Simulation summary

compound	space group	case	theory	remark	volume [Å³/atom]	expt.
InTi2C	R3m	-	r2SCAN	-	15.0	-
Zr3AlC	Pm-3m	-	PET-OMat-S (machine-learned potential)	-	18.5	-
HfZr2S3Se3	P3m1	-	vdW-DF3-opt2	-	23.6	-
Au2Ag3	R-3m	-	PBEsol	-	16.8	-
spinel MgV2O4	Fd-3m	under uniaxial strain of +0.8% in the [001] direction	r2SCAN+rVV10	not the ground state	10.5	unstrained MgV2O4 (Fd-3m): volume 10.66 Å³/atom (diffraction)
Pt10PdAu	C2/m	-	PET-OMat-S (machine-learned potential)	-	15.7	-
Rb2LiBi	Cmcm	biaxially strained by +2% in the (001) plane	PBEsol	-	41.1	-
BaPtZn2Si	I4mm	-	PBEsol	-	20.0	-
ordered Ge0.5Si2.5C	Pmm2	under uniaxial strain of +3.6% in the [100] direction	HISS	-	14.9	-
Ti2CuIn	P4/mmm	-	r2SCAN	-	16.7	-
Cu2AlBSe4	I-4	-	PET-MAD-S 1.6 (machine-learned potential)	-	19.2	-
AuMg5	P-62m	-	HSE06	-	20.1	-
ordered Cd0.5Zn0.5S0.5Se0.5	P6_3mc	-	r2SCAN	-	24.0	-
ordered BaSrTiSe2.5S1.5	P1	-	HSE06	-	29.6	-
CaPdGa2Si	Imm2	-	PET-OMat-S (machine-learned potential)	-	18.7	-
TiHf2CN2	I4mm	-	TM	-	11.2	-
ordered Ag2CdIn0.5Ga0.5	Cmmm	-	BEEF-vdW	-	20.4	-
Ru2NiAl3	Cmmm	-	LDA	-	12.5	-
Ga2PN	P4/mmm	+2.4% biaxial strain in the (001) plane	HSE06	-	13.7	-
ZnCd2Hg3Te6	P3m1	-	PBEsol	-	33.3	-
TiTa4Mo	C2/m	-	PBEsol	-	17.0	-
Au2As	Fm-3m	-	HSE12	-	20.1	-
Zn2GeTe4	I-42m	-0.75% uniaxial strain along [100]	PBEsol	-	29.6	-
TiTaCu	P4/nmm	-	EAM (force field)	-	16.2	-
WTiSi	Pmmn	-	r2SCAN	-	15.4	-
ordered Mg0.5Zn0.5S	P3m1	at a pressure of 4 GPa	PBEsol	-	19.8	-
CsClI6	R-3m	-	r2SCAN	-	48.0	-
CsMgI3	P6_3/mmc	-	PBEsol	-	39.8	-
ordered SrMgSi0.5Ge0.5	P4mm	-	WC	-	25.5	-
CsRb2InBr3Cl	Pm	biaxially strained by -1.6% in the (001) plane	PBEsol	-	38.7	-
Rb2Li2MgZnSe4	C222	-	r2SCAN+D3(BJ)-ATM	-	24.7	-
Ta2PtCu3	R-3m	-	r2SCAN+SOC	-	14.1	-